Computed values

Q: What does mBEEF give for antiperovskite InSc3N (space group Pm-3m) (+1.5% uniaxial strain along [001])?
A: The 589 nm reflectivity is 46.08 %, the refractive index n (λ = 589 nm) is 3.775, the imaginary part of the refractive index at 589 nm is 2.281, the refractive index n (λ = 193 nm) is 1.118 and the imaginary part of the refractive index at 193 nm is 2.047.

Q: What does PBEsol give for minium (red lead) (+1% biaxial strain in the (100) plane)?
A: The computed band-gap energy is 1.13 eV.
Measurements on unstrained Pb3O4 (P42/mbc) find a band gap of 2.1 eV (powder, optical).

Q: What does PBEsol give for Al5Mn2Mo (space group I4/mmm) (-4.5% uniaxial strain along [100], other dimensions held)?
A: The magnetic moment is 0.48 μ_B/atom.

Q: What does PBEsol give for scheelite-type samarium arsenate (-0.8% biaxial strain in the (001) plane)?
A: The mean atomic volume is 12.1 Å^3/atom.

Task: estimate the PBEsol result for CaN6 (space group Fddd).
Answer: mean atomic volume 12.9 Å^3/atom

Task: estimate the DSH result for HgLi2GeS2Se2 (space group Fmm2) (-2% biaxial strain in the (001) plane).
Answer: computed band-gap energy 2.73 eV

Task: estimate the r2SCAN result for Cu2Pd3W (space group P4/mmm) (+2% biaxial strain in the (001) plane).
Answer: ε⊥ (normal to the (001) plane) -3.172 %

Q: What does r2SCAN give for TlSe-type In0.5Ga0.5Te (+2% uniaxial strain along [100]) (remark: doubtful: the gap is so narrow that the bands may be crossed or inverted)?
A: The computed band-gap energy is 0.10 eV.

Task: estimate the GW (G0W0@r²SCAN) result for MnNa2SiSe4 (space group P-4) (+0.5% biaxial strain in the (100) plane).
Answer: computed Eg (direct) 3.173 eV

Task: estimate the MACE-MPA-0 (machine-learned potential) result for Ni5Sc4Y (space group P4/mmm).
Answer: formation energy from the elements -0.47 eV per atom

Task: estimate the r²SCAN+D3(BJ) result for Ge4H11NO2Te (space group Pmn21).
Answer: formation energy from the elements -0.01 eV per atom

Task: estimate the HISS result for Mn2C (space group P63/mmc) (on the lattice of Mn2N).
Answer: bulk modulus K 291 GPa

Q: What does PBEsol give for ordered Cd0.2Hg0.8Se0.4Te0.6 (space group C2/m) (at 6 GPa)?
A: The mean atomic volume is 23.5 Å^3/atom.

Task: estimate the r2SCAN result for InGaZnO4 (IGZO) (space group R3m) (+3% shear strain between [11-20] and [1-100]) (remark: doubtful).
Answer: directionally averaged hole effective mass (harmonic mean) 1.234 mₑ

Q: What does r2SCAN give for Au2AgCuBa4O8 (space group I4/mmm) (at 5 GPa)?
A: The cell parameter a is 5.457 Å, the c-axis length is 17.78 Å, the ρ_calc is 7.793 g/cm³, the mean distance to the closest neighbouring atom is 2.134 Å, the minimum first-shell distance around Au is 1.969 Å and the first-shell Au bond distance (max.) is 1.969 Å.

Q: What does SOGGA give for ZnCuAgGeTe4 (space group I-4) (-1% biaxial strain in the (001) plane)?
A: The density of electronic states g(E) within roughly 0.2 eV on either side of the Fermi level is 0.106 states/eV per atom, the E_strained − E_unstrained is 0.971 meV/atom and the ⟨σ∥⟩ (tension positive) is -0.556 GPa.

Q: What does PBEsol+DMFT give for Ga5NiPdSr (space group Imm2) (+6.75% shear strain between [100] and [001])?
A: The largest local d moment surviving at long times in the paramagnet is 0.019 μB, the largest instantaneous d-shell moment m_inst is 0.962 μB and the ratio of the quasiparticle effective mass to the band mass is 1.049.

Task: estimate the PBEsol result for Au3Mo4O12 (space group Im-3) (+2% biaxial strain in the (001) plane).
Answer: mean atomic volume 12.0 Å^3/atom

Task: estimate the DSH result for C2H12Ga2N2 (space group P21/c) (at 4 GPa).
Answer: computed Eg (direct) 7.227 eV

Q: What does LDA give for C5H8NO3PS (space group P21/c) (at 3 GPa)?
A: The computed band-gap energy is 2.43 eV.

Task: estimate the HSE12 result for GaMn2Nb (space group Fm-3m) (spins ferromagnetic) (remark: doubtful).
Answer: mean atomic volume 16.2 Å^3/atom

Q: What does PBEsol give for AuNi5 (space group P4/mmm)?
A: The bulk modulus K is 214 GPa.

Q: What does r2SCAN give for V3Pb4O10 (space group I4/mmm)?
A: The mean atomic volume is 12.5 Å^3/atom.

Task: estimate the PET-OMat-S (machine-learned potential) result for GaPt2 (space group P63/mmc).
Answer: lowest optical-branch frequency at the BZ center (negative for an imaginary mode) 30.49 cm-1

Q: What does TM give for RhLa3Te2 (space group I4/mmm)?
A: The mean atomic volume is 31.3 Å^3/atom.

Q: What does r2SCAN give for AlGa2BN4 (space group P-6m2)?
A: The electron band mass is 0.31 mₑ.

Q: What does r²SCAN+D3(BJ) give for C14N2H6SeS (space group P1)?
A: The lowest optical-branch frequency at the BZ center (negative for an imaginary mode) is 54.95 cm-1.

Q: What does PBEsol give for ZrTb3As4 (space group Cmmm)?
A: The cell parameter a is 8.014 Å, the cell parameter along the b axis is 11.28 Å, the c-axis length is 3.978 Å, the ρ_calc is 8.011 g/cm³ and the mean distance to the closest neighbouring atom is 2.790 Å.

Q: What does HSE06 give for Co5USi3 (space group P4/mmm)?
A: The magnetic moment is 0.75 μ_B/atom.

Q: What does PET-OMat-S (machine-learned potential) give for AlFe2Se2 (space group I4/mmm)?
A: The c44 is 6.68 GPa, the Hill-averaged Poisson ratio is 0.340, the longitudinal wave velocity of the polycrystalline aggregate is 3.434 km/s, the transverse acoustic velocity vT in polycrystalline form is 1.692 km/s and the elastic Debye temperature θD is 216.8 K.

Q: What does B3PW91 give for rock-salt strontium oxide (remark: doubtful)?
A: The c12 is 49.54 GPa, the Hill-averaged Poisson ratio is 0.235 and the longitudinal wave velocity of the polycrystalline aggregate is 5.846 km/s.
Experimentally, SrO (Fm-3m) has a C12 of 43.5 GPa (cubic, single crystal, 300 K), a Poisson's ratio of 0.235 (isotropic average of measured elastic constants) and a longitudinal speed of sound of 5.674 km/s (300 K, Hill average of single-crystal elastic constants).

Task: estimate the PBEsol result for GaMnHfC (space group P-6m2) (spins ferromagnetic).
Answer: mean atomic volume 13.2 Å^3/atom